Formula & Symmetry & Case & Functional & Remark & Result & experiment \\
\hline
Pd$_{7}$Sr$_{3}$Si$_{2}$ & C2/m, #12 & substitutional Bi impurity at the Si site (Bi$_\text{Si}$), 1-in-6 replacement & r2SCAN+SOC & - & density of states N(E) averaged over approximately E$_{F}$ ± 0.4 eV 0.375 states/eV per atom & - \\
CuBaSb (11$\bar{2}$0) & P6$_{3}$/mmc, #194 & 6.8 Å thin film & PET-OMat-S (machine-learned potential) & - & surface energy γ 0.61 J/m2 & - \\
Sn$_{6}$CuAu$_{3}$Ni$_{2}$ (11$\bar{2}$0) & P$\bar{3}$1m, #162 & 7.2 Å thin film & AM05 & doubtful: it includes the strain energy of another functional's geometry & surface energy γ 1.06 J/m2 & - \\
Ni$_{2}$Pt$_{3}$Fe$_{7}$ & P2/m, #10 & substitutional Co impurity at the Fe site (Co$_\text{Fe}$) (site 4 of 5), 1-in-14 replacement & HSE06 hybrid DFT & doubtful: the cells may be in different spin or electronic states, so their differences needn't come from the stated change & total magnetic moment per cell 49.26 μB & - \\
Sn$_{2}$O$_{3}$ & - & atomically thin sheet & r2SCAN meta-GGA & - & a-axis lattice constant 3.224 Å; lattice constant b 14.92 Å; out-of-plane distance between the outermost atoms 4.931 Å & - \\
ordered Ga$_{0.25}$Al$_{0.75}$N & I$\bar{4}$2m, #121 & neutral antisite Al on the Ga sublattice (Al$_\text{Ga}$), simulation box of 40 atoms & HSE06 hybrid DFT & - & calculated widest gap in the density of states around E$_{F}$ 4.581 eV; calculated HOMO-LUMO gap 4.581 eV & Ga0.25Al0.75N (alloy, wurtzite, P63mc): band gap 5.25 eV (film, 300 K, deep-UV photoluminescence) \\
GaIn$_{3}$Se$_{2}$S$_{2}$ & Cm, #8 & neutral interstitial S (S$_\text{i}$), simulation box of 24 atoms & r2SCAN+D3(BJ) & - & maximum host-atom displacement 1.103 Å & - \\
RhLaGe & I4$_{1}$md, #109 & - & DFT (PBEsol) & - & E$_{f}$ -0.87 eV atom⁻¹ & - \\
Ni$_{5}$MgAsP & C2/c, #15 & - & r2SCAN meta-GGA & - & crystallographic density D$_{x}$ 6.962 g/cm3; mean NN distance 2.271 Å; a-axis lattice constant 7.402 Å; lattice constant b 8.904 Å; lattice constant c 6.984 Å; lattice angle β of the conventional cell 118.6 degrees & - \\
Nb$_{2}$ZrHf$_{3}$N$_{6}$ & P$\bar{6}$m2, #187 & neutral vacant Hf site (Va$_\text{Hf}$) (site 2 of 2), simulation box of 48 atoms & MS-PBEl & - & density of states N(E) averaged over approximately E$_{F}$ ± 0.4 eV 0.332 states/eV per atom & - \\
Hf2Nb2CN3 & P2/m & - & PET-OMat-S (machine-learned potential) & without LO-TO splitting & maximum zone-center phonon frequency (no LO-TO splitting) 698 cm⁻¹ & - \\
Ga$_{4}$InAsSb$_{4}$ & Cm, #8 & neutral vacant Ga site (Va$_\text{Ga}$) (next to 1 As and 3 Sb), simulation box of 30 atoms & DFT (PBEsol) & - & calculated HOMO-LUMO gap 0.000 eV & - \\